DFT results

Calculations on Ta₃Mo₃Ga₂C₄ (P3m1, trigonal) with PET-OMat-S (machine-learned potential) (remark: without LO-TO splitting) yield a highest phonon wavenumber at q = 0 (without LO–TO splitting) of 641 cm-1.

Experimentally, unstrained TiO2 (P42/mnm) has a highest zone-centre phonon of 828 cm⁻¹ (300 K, polarised Raman). Calculations on TiO₂ (titania) (Fm-3m, cubic) (on the lattice of HfO2) with PET-MAD-S 1.6 (machine-learned potential) (remark: without LO-TO splitting) yield a highest phonon wavenumber at q = 0 (without LO–TO splitting) of 466 cm-1.

In experiments on unstrained La2O3 (P-3m1), the highest zone-centre phonon is 408 cm⁻¹ (single crystal, Raman spectroscopy). With r²SCAN+D4, we obtain for La₂O₃ (lanthana) (P-3m1, trigonal) (+2.4% biaxial strain in the (10-10) plane) (remark: without LO-TO splitting) a highest phonon wavenumber at q = 0 (without LO–TO splitting) of 440 cm-1.

Calculations on ScPd₄AuZn₂ (R-3m, rhombohedral) with SevenNet-l3i5 (machine-learned potential) (remark: without LO-TO splitting) yield a highest phonon wavenumber at q = 0 (without LO–TO splitting) of 214 cm-1.

With EAM (force field), we obtain for Fe₂PtPd (Cmmm, orthorhombic) (remark: without LO-TO splitting) a highest phonon wavenumber at q = 0 (without LO–TO splitting) of 259 cm-1.

Calculations on Sn₂MgIn (Fm-3m, cubic) with PET-OMAD-S (machine-learned potential) (remark: without LO-TO splitting) yield a highest phonon wavenumber at q = 0 (without LO–TO splitting) of 145 cm-1.

Calculations on LiGaC (F-43m, cubic) with PBEsol (remark: without LO-TO splitting) yield a highest phonon wavenumber at q = 0 (without LO–TO splitting) of 538 cm-1.

With SevenNet-0 (machine-learned potential), we obtain for Pt₂Zn₃ (P6₃/mmc, hexagonal) (remark: without LO-TO splitting) a highest phonon wavenumber at q = 0 (without LO–TO splitting) of 173 cm-1.

With PBEsol, we obtain for ordered BaS₀.₅Te₀.₅ (R-3m, rhombohedral) (+0.75% biaxial strain in the (0001) plane) (remark: without LO-TO splitting) a highest phonon wavenumber at q = 0 (without LO–TO splitting) of 166 cm-1.

Measurements on unstrained C (diamond, Fd-3m) find a highest zone-centre phonon of 1332 cm⁻¹ (single crystal, Raman). Calculations on diamond (carbon) (-2% uniaxial strain along [001]) with non-SCC DFTB (tight binding) (remark: without LO-TO splitting) yield a highest phonon wavenumber at q = 0 (without LO–TO splitting) of 1409 cm-1.

Calculations on half-Heusler HfNiSi (+1.5% uniaxial strain along [001]) with RPBE (remark: without LO-TO splitting) yield a highest phonon wavenumber at q = 0 (without LO–TO splitting) of 297 cm-1.

Experiment gives WSi2 (I4/mmm) a highest zone-centre phonon of 450 cm⁻¹ (film, Raman scattering). With PBEsol, we obtain for tetragonal WSi2 (I4/mmm) (-1% uniaxial strain along [001]) (remark: without LO-TO splitting) a highest phonon wavenumber at q = 0 (without LO–TO splitting) of 461 cm-1.

Calculations on a sheet of ScTeCl (+1% biaxial strain in its plane) with PBEsol (remark: without LO-TO splitting) yield a highest phonon wavenumber at q = 0 (without LO–TO splitting) of 291 cm-1.

In the lab, unstrained LaSO (Cmce) shows a highest zone-centre phonon of 498 cm⁻¹ (powder, Raman). With r2SCAN, we obtain for LaSO (Cmce, orthorhombic) (+1.5% uniaxial strain along [100]) (remark: without LO-TO splitting) a highest phonon wavenumber at q = 0 (without LO–TO splitting) of 503 cm-1.

Experimentally, unstrained SiC (3C (zinc blende), F-43m) has a highest zone-centre phonon of 797.5 cm⁻¹ (292 K, FTIR reflectance). With PBE, we obtain for β-silicon carbide (+3% biaxial strain in the (001) plane, other dimensions held) (remark: without LO-TO splitting) a highest phonon wavenumber at q = 0 (without LO–TO splitting) of 726 cm-1.

Calculations on MnFeNi (Imm2, orthorhombic) with MACE-MPA-0 (machine-learned potential) (remark: without LO-TO splitting) yield a highest phonon wavenumber at q = 0 (without LO–TO splitting) of 215 cm-1.

With MACE-MPA-0 (machine-learned potential), we obtain for Y₃AlN₄ (R-3m, rhombohedral) (remark: without LO-TO splitting) a highest phonon wavenumber at q = 0 (without LO–TO splitting) of 579 cm-1.

Calculations on ordered Ga₀.₅Al₀.₅P₀.₂₅Sb₀.₇₅ (Pm, monoclinic) (+1.5% biaxial strain in the (001) plane) with MACE-MPA-0+D3(BJ) (machine-learned potential) (remark: without LO-TO splitting) yield a highest phonon wavenumber at q = 0 (without LO–TO splitting) of 395 cm-1.

Calculations on TiMoN₂ (Pmm2, orthorhombic) with PBEsol (remark: without LO-TO splitting) yield a highest phonon wavenumber at q = 0 (without LO–TO splitting) of 629 cm-1.

Calculations on CdZn₂O₃ (I-4m2, tetragonal) (-0.75% biaxial strain in the (001) plane) with PET-MAD-S 1.6+D3(BJ) (machine-learned potential) (remark: without LO-TO splitting) yield a highest phonon wavenumber at q = 0 (without LO–TO splitting) of 537 cm-1.

Calculations on ordered SrHf₀.₅Zr₀.₅O₃ (Pmm2, orthorhombic) with MACE-MPA-0 (machine-learned potential) (remark: without LO-TO splitting) yield a highest phonon wavenumber at q = 0 (without LO–TO splitting) of 780 cm-1.

With GFN1-xTB (tight binding), we obtain for fluorite-type cobalt disilicide (remark: without LO-TO splitting) a highest phonon wavenumber at q = 0 (without LO–TO splitting) of 336 cm-1.

With rev-vdW-DF2, we obtain for TiPtS2Se2 (P2/m) (remark: without LO-TO splitting) a highest phonon wavenumber at q = 0 (without LO–TO splitting) of 318 cm-1.

With SevenNet-l3i5 (machine-learned potential), we obtain for LaLuIn₂O₆ (I-42m, tetragonal) (remark: without LO-TO splitting) a highest phonon wavenumber at q = 0 (without LO–TO splitting) of 759 cm-1.

With PET-OMat-S (machine-learned potential), we obtain for GePbCSn (Pmm2, orthorhombic) (remark: without LO-TO splitting) a highest phonon wavenumber at q = 0 (without LO–TO splitting) of 497 cm-1.

Experimentally, NiSi (Pnma) has a highest zone-centre phonon of 398 cm⁻¹ (film, Raman scattering at room temperature). With r2SCAN, we obtain for B31 nickel monosilicide (remark: without LO-TO splitting) a highest phonon wavenumber at q = 0 (without LO–TO splitting) of 413 cm-1.

Calculations on Zn₃STe₂ (P3m1, trigonal) with PBE (remark: without LO-TO splitting) yield a highest phonon wavenumber at q = 0 (without LO–TO splitting) of 289 cm-1.

Calculations on a sheet of WS₂ (tungsten disulphide) (-2% biaxial strain in its plane) with PBE (remark: without LO-TO splitting) yield a highest phonon wavenumber at q = 0 (without LO–TO splitting) of 432 cm-1.

Calculations on half-Heusler YNiBi with PBEsol (remark: without LO-TO splitting) yield a highest phonon wavenumber at q = 0 (without LO–TO splitting) of 185 cm-1.

In the lab, Si0.5Ge0.5 (diamond-type random alloy, Fd-3m) shows a highest zone-centre phonon of 490 cm⁻¹ (film, 300 K, Raman scattering). With PET-OMat-S (machine-learned potential), we obtain for SiGe (P-3m1) (-3% uniaxial strain along [0001]) (remark: without LO-TO splitting) a highest phonon wavenumber at q = 0 (without LO–TO splitting) of 485 cm-1.

Calculations on ZnSiN2 (P3m1) (+0.5% uniaxial strain along [0001]) with PBEsol (remark: without LO-TO splitting) yield a highest phonon wavenumber at q = 0 (without LO–TO splitting) of 996 cm-1.

Calculations on ordered AlP₀.₅As₀.₅ (R3m, rhombohedral) (-1.5% uniaxial strain along [11-20]) with GFN1-xTB (tight binding) (remark: without LO-TO splitting) yield a highest phonon wavenumber at q = 0 (without LO–TO splitting) of 395 cm-1.